{"compound": "Sn2SiGe5", "space_group": "#8", "system": "(001) plane strained biaxially by +3%, remaining dimensions unchanged", "method": "r2SCAN meta-GGA", "E_strain [meV atom⁻¹]": 20.05, "average in-plane stress (σxx + σyy)/2 (tensile > 0) [GPa]": 3.955}
{"compound": "SrAg2Si2", "space_group": "#139", "system": "fixed SrAg2Zn2 cell", "method": "r2SCAN meta-GGA", "N(E) within ~0.2 eV of EF [states/eV per atom]": 0.335, "direction-averaged Drude plasma frequency [eV]": 5.378, "intraband plasma energy for polarisation parallel to the basal plane [eV]": 4.794, "intraband plasma frequency ωp (E ∥ c) [eV]": 6.387, "orientation-averaged ρλ product [10⁻¹⁶ Ω m²]": 14.54, "product of resistivity and electron mean free path in the ab plane [10⁻¹⁶ Ω m²]": 17.85}
{"compound": "BaSrCa2N8", "space_group": "P2", "method": "SevenNet-l3i5 (machine-learned potential)", "polycrystalline shear modulus in the Voigt-Reuss-Hill approximation [GPa]": 20.64, "isotropic Young's modulus in the Voigt–Reuss–Hill (VRH) scheme [GPa]": 53.20, "frequency of the highest optical mode at Γ in the computed cell [cm^-1]": 1661, "mixing energy relative to SrCaN4 and BaCaN4 in the C2 structure [meV atom⁻¹]": 6.685, "Poisson's ratio (Hill)": 0.289, "longitudinal wave velocity of the polycrystalline aggregate [km s⁻¹]": 4.313}
{"compound": "MgCuTe2", "space_group": "Amm2", "method": "DFT-LDA", "calculated E_gap [eV]": 0.00}
{"compound": "VPt2S6", "space_group": "#12", "method": "r²SCAN+D3(BJ)", "remark": "doubtful: the run may have ended in a false, metastable or unconverged electronic or spin state; without LO-TO splitting", "maximum zone-center phonon frequency (no LO-TO splitting) [cm^-1]": 362}
{"compound": "W2IrPt", "space_group": "#123", "method": "HSE06 hybrid DFT", "atomic volume [Å3/atom]": 14.9}
{"compound": "In2GaAlAs2P2", "space_group": "Cm", "method": "HSE06 hybrid DFT", "frequency of the highest optical mode at Γ in the computed cell [cm^-1]": 402.2, "mixing energy relative to In2GaAlAs4 and In2GaAlP4 in the Cm structure [meV atom⁻¹]": 5.101}
{"compound": "BaLa2SnO6", "space_group": "R3", "system": "+3% uniaxial strain along [0001], other dimensions held", "method": "AM05", "calculated E_gap [eV]": 3.15}
{"compound": "NaSr2AcTeSe3", "space_group": "#6", "method": "MACE-MPA-0 (machine-learned potential)", "atomic volume [Å3/atom]": 32.4}
{"compound": "Cs2SrCaI2Br4", "space_group": "I4/mmm", "method": "r2SCAN meta-GGA", "calculated E_gap [eV]": 4.78}
{"compound": "RbBiO2", "space_group": "#15", "method": "DFT (PBEsol)", "remark": "doubtful", "average nearest-neighbor distance ⟨dNN⟩ [Å]": 2.275, "conventional-cell β [deg]": 124.0}
{"compound": "Sn2Hg2SeTe3", "space_group": "#160", "method": "DFT-LDA", "N(E) within ~0.2 eV of EF [states/eV per atom]": 0.360}
{"compound": "Zr2S", "space_group": "#194", "method": "AM05", "N(E) within ~0.2 eV of EF [states/eV per atom]": 0.449}
{"compound": "Sn3Si2Ge", "space_group": "#44", "method": "HSE06 hybrid DFT", "calculated smallest valence-to-conduction band gap at the same k-point [eV]": 0.901}
{"compound": "Mg2Co3Ga", "space_group": "R-3m", "system": "+2% biaxial strain in the (0001) plane, other dimensions held", "method": "DFT (PBEsol)", "softest optical mode frequency at q = 0 (negative if unstable) [cm^-1]": 131.9}
{"compound": "Zn2Sn2S3Se", "space_group": "#8", "method": "r2SCAN meta-GGA", "remark": "doubtful: it relaxed to a cell whose proportions differ from the given one's by over 8%", "softest optical mode frequency at q = 0 (negative if unstable) [cm^-1]": 29.82, "one-third of the trace of the high-frequency dielectric tensor": 5.966, "orientationally averaged refractive index in the long-wavelength limit": 2.442}
{"compound": "Nb6CN5", "space_group": "#164", "method": "PET-OMat-S (machine-learned potential)", "remark": "without LO-TO splitting", "maximum zone-center phonon frequency (no LO-TO splitting) [cm^-1]": 675}
{"compound": "CaAg2Se2", "space_group": "P-3m1", "method": "r²SCAN50", "calculated smallest valence-to-conduction band gap at the same k-point [eV]": 4.004}
{"compound": "FePd2Cu", "space_group": "#123", "system": "under uniaxial strain of +0.75% in the [001] direction", "method": "r²SCAN+rVV10", "magnetization M [μB/atom]": 0.94}
{"compound": "YTi2N3", "space_group": "#164", "method": "DFT (PBEsol)", "N(E) within ~0.2 eV of EF [states/eV per atom]": 0.338, "polycrystalline shear modulus in the Voigt-Reuss-Hill approximation [GPa]": 163.5, "isotropic Young's modulus in the Voigt–Reuss–Hill (VRH) scheme [GPa]": 401.6, "second-order elastic constant C11 [GPa]": 434.6, "second-order elastic constant C12 [GPa]": 115.5, "second-order elastic constant C13 [GPa]": 165.3}
{"compound": "Rb2SrCd2S4", "space_group": "#12", "system": "+1% (001) biaxial strain", "method": "PET-OMAD-S (machine-learned potential)", "E_strain [meV atom⁻¹]": 1.041, "average in-plane stress (σxx + σyy)/2 (tensile > 0) [GPa]": 0.594}
{"compound": "CaY2Zn2Au", "space_group": "#107", "method": "MACE-MPA-0 (machine-learned potential)", "remark": "without LO-TO splitting", "maximum zone-center phonon frequency (no LO-TO splitting) [cm^-1]": 177}
{"compound": "Ge7Si3", "space_group": "R3m", "system": "+2.4% biaxial strain in the (11-20) plane", "method": "HSEsol", "calculated smallest valence-to-conduction band gap at the same k-point [eV]": 1.029, "E_strain [meV atom⁻¹]": 14.69, "average in-plane stress (σxx + σyy)/2 (tensile > 0) [GPa]": 4.403}
{"compound": "CuAlTe2", "space_group": "#6", "system": "pressurized to 2 GPa", "method": "rVV10", "calculated E_gap [eV]": 0.23, "lab value": "CuAlTe2 (I-42d) at ambient pressure: band gap = 2.06 eV"}